Computed values

Within PET-OMat-S+D3(BJ) (machine-learned potential), BaSrZn2O2S2 in Amm2 (-2.25% biaxial strain in the (001) plane) is found to have a ΔE vs. the undeformed cell of 8.040 meV atom⁻¹ and a ⟨σ∥⟩ (tension positive) of -3.251 GPa.

Within MACE-MPA-0 (machine-learned potential), BaNbO2S in P4/mmm, tetragonal is found to have a formation energy of -2.3 eV atom⁻¹.

Within PBE, AgWO3 in Pm-3m, cubic is found to have a polycrystalline longitudinal sound velocity of 5.726 km s⁻¹, a shear sound speed (polycrystalline) of 2.618 km s⁻¹ and a Debye temperature from elastic constants of 383.5 K.

Within HSE06@PBE, Ca2Ta2O7 in Fd-3m (+0.75% biaxial strain in the (111) plane) is found to have a computed bandgap energy of 4.3 eV.

YTaO4 in P-4m2, tetragonal was studied in GW (G0W0@PBEsol), where its computed bandgap energy equals 3.9 eV. Experiment gives YTaO4 (phase not stated) an optical gap of 5.2 eV (luminescence excitation spectrum).

RuNbO4 in Cmmm, orthorhombic was studied in LAK (remark: doubtful: it includes the strain energy of another functional's geometry), where its formation energy equals -2.1 eV atom⁻¹.

B2 LaMg in Pm-3m was studied in PBEsol, where its near-Fermi-level density of states (DOS, window half-width ≈ 0.2 eV) equals 0.981 states/eV per atom and its mean Fermi velocity ⟨vF⟩ equals 3.738 10⁵ m/s.

Within SevenNet-l3i5+D3(BJ) (machine-learned potential), β-Sn3N4 in P6_3/m, hexagonal is found to have a cell volume per atom of 17 Å³/atom.

Within PET-OMat-S (machine-learned potential), ordered RuGe0.5Si0.5 in Pmn2_1, orthorhombic is found to have a lowest zone-center optical phonon frequency (negative if imaginary) of 110.7 cm^-1.

Within PBE, LiMn2S4 in Fd-3m, cubic is found to have a net magnetization of 0.7 μ_B/atom.

Within Tersoff (force field), SiGe in P-6m2 (-1% biaxial strain in the (10-10) plane) is found to have a lowest zone-center optical phonon frequency (negative if imaginary) of 123.5 cm^-1.

Within PBEsol, ordered Ge0.75Si0.25O2 in C2/m, monoclinic (under +2.25% shear between [100] and [010]) is found to have an electron effective mass m* of 0.29 m0.

SrZn2 in Fd-3m, cubic was studied in LAK, where its near-Fermi-level density of states (DOS, window half-width ≈ 0.2 eV) equals 0.620 states/eV per atom.

ordered Sn0.25Ge0.75S in Cmmm, orthorhombic was studied in HSE06, where its computed bandgap energy equals 0.0 eV. In experiments on Sn0.25Ge0.75S (Pnma), the band gap is 1.4 eV (nanostructure, diffuse reflectance).

ordered Hf0.5Ti0.5O2 in C2/m, monoclinic was studied in PBEsol, where its distance from titanium to the closest atom in its first coordination shell equals 1.747 Å and its maximum distance from Ti to its first-shell neighbors equals 2.014 Å.

Ba2LaRuO6 in R-3, rhombohedral (P = 5 GPa) was studied in PBEsol (remark: doubtful: the gap is so narrow that the bands may be crossed or inverted), where its computed bandgap energy equals 0.1 eV.

Within PBE+D3(BJ), W2Mo2S7Se in Pm, monoclinic is found to have an electron effective mass m* of 0.63 m0.

Within PBE+D3(BJ), Sr3Fe2O5Br2 in I4/mmm (+1.5% biaxial strain in the (001) plane, other dimensions held) (remark: not the ground state) is found to have an avg. NN distance rNN of 2.322 Å, a distance from strontium to the closest atom in its first coordination shell of 2.544 Å and a maximum distance from Sr to its first-shell neighbors of 2.877 Å.

Within GFN1-xTB (tight binding), Ga3Al2PAs4 in R3m, rhombohedral (remark: without LO-TO splitting) is found to have a top zone-centre optical mode of 355 cm^-1.

Within PBEsol, KFe2As2 in I4/mmm is found to have a cell volume per atom of 19 Å³/atom.

Within revTPSS, ordered InP0.5As0.5 in P-4m2, tetragonal (remark: without LO-TO splitting) is found to have a top zone-centre optical mode of 291 cm^-1.

Within PBE, TaTiRu2 in P4/mmm, tetragonal is found to have a crystallographic density Dx of 11.72 g/cc, an avg. NN distance rNN of 2.691 Å, an a of 3.107 Å, a unit-cell edge length c of 6.326 Å and a Ti-site bond length averaged over the 14 nearest neighbours of 2.868 Å.

PbZnSe2 in R-3m, rhombohedral was studied in r2SCAN+rVV10 (remark: doubtful: it includes the strain energy of another functional's geometry), where its formation energy equals -0.6 eV atom⁻¹.

Li2NaPb in Fm-3m, cubic was studied in r2SCAN, where its lowest zone-center optical phonon frequency (negative if imaginary) equals 132.4 cm^-1.